| Formula | Space group | Case | Theory | Remark | Result | expt. |
|---|---|---|---|---|---|---|
| PtB | R-3m | - | DFT (LDA) | - | density of states within about 0.2 eV of the Fermi level 0.160 states/eV per atom; mean Fermi velocity 3.857 10⁵ m/s | - |
| ZrIn4Te4 | P-1 | - | hybrid DFT (HSE06) | - | calculated band gap 0.00 eV | - |
| Co4NiRu | C2/m | - | hybrid DFT (HSE06) | - | density of states within about 0.2 eV of the Fermi level 0.300 states/eV per atom; spin polarisation near the Fermi level -34.57 %; largest spin moment on one atom 2.135 μB | - |
| WTa6 | R-3 | - | vdW-DF2 | - | density of states within about 0.2 eV of the Fermi level 1.142 states/eV per atom | - |
| AlFe3 | Fm-3m | - | vdW-DF-cx | doubtful: it includes the strain energy of another functional's geometry | energy of formation -0.19 eV per atom | formation enthalpy = -78 kJ/mol (assessed experimental data) |
| Mn2FeAl | Fm-3m | - | TM | not the ground state | energy of formation -0.12 eV per atom | - |
| NiPt9Mg2 | P4/mmm | - | PET-OMat-S (machine-learned potential) | - | shear modulus (Hill average) 72.03 GPa; Young's modulus (Hill average) 192.0 GPa; elastic constant C11 254.5 GPa; elastic constant C12 165.5 GPa; elastic constant C13 155.0 GPa; elastic constant C33 261.2 GPa | - |
| HfWSe4 | P2/m | - | rVV10 | - | density of states within about 0.2 eV of the Fermi level 0.567 states/eV per atom; shear modulus (Hill average) 26.34 GPa; Young's modulus (Hill average) 64.99 GPa; Poisson's ratio (Hill average) 0.233 | - |
| PtNi | Pmma | external pressure of 9 GPa | PBEsol+SOC | - | calculated band gap 0.00 eV | Pt0.5Ni0.5 (alloy, disordered fcc, Fm-3m) at ambient pressure: band gap = 0 eV (a metal, no gap) |
| Ti2HfS4Se2 | Cm | - | r2SCAN+D3(BJ) | - | calculated band gap 0.24 eV | - |
| Pt8TaZr | Cmmm | - | EAM (force field) | - | lowest optical phonon at the zone centre (negative if imaginary) 47.50 cm⁻¹ | - |
| CCl3F3Pb | C2/m | - | DFT (LDA) | doubtful: it includes the strain energy of another functional's geometry | energy of formation -1.14 eV per atom | - |
| In2F3 | C2/m | -0.75% (001) biaxial strain | DFT (PBEsol) | - | energy relative to the unstrained cell 0.662 meV/atom; mean in-plane stress, positive in tension -0.485 GPa | - |
| In4Se3 | R-3m | cell parameters taken from Bi4Se3 | DFT (r2SCAN) | - | mean distance to the nearest neighbour 2.908 Å; mean distance from the In site to its first shell of neighbours 3.154 Å | - |
| AlCuAgSc | F-43m | - | DFT (PBEsol) | - | volume 15.9 Å³ per atom | - |
| Pt2Pd3 | I4/mmm | - | AM05 | - | volume 14.5 Å³ per atom | - |
| CuTa | Pm-3m | - | DFT (LDA) | - | volume 14.2 Å³ per atom | - |
| WMoZrO8 | Cm | -1.5% uniaxial strain parallel to [010] | DFT (PBEsol) | - | volume 16.7 Å³ per atom | - |
| SrVS3 | Cmc21 | - | SevenNet-0 (machine-learned potential) | - | volume 21.2 Å³ per atom | - |
| HgNaSe | C2/m | +1% uniaxial strain parallel to [001] | DFT (PBEsol) | - | volume 27.6 Å³ per atom | - |
| YLuN2 | P-3m1 | at 16 GPa | DFT (r2SCAN) | - | reflectance at 589 nm 26.14 %; refractive index at 589 nm 2.803; refractive index at 193 nm 2.439; extinction coefficient at 193 nm 0.925 | - |
| H8NC3Cl | P21/c | - | vdW-DF3-opt2 | - | calculated band gap 5.28 eV | - |
| GaBN2 | P3m1 | +1% (0001) biaxial strain | DFT (LDA) | - | hole mass (harmonic mean over directions) 0.720 m_e; energy relative to the unstrained cell 2.916 meV/atom; mean in-plane stress, positive in tension 5.422 GPa | - |
| IrMg2Ca | Cmcm | - | hybrid DFT (HSE06) | - | density of states within about 0.2 eV of the Fermi level 0.340 states/eV per atom | - |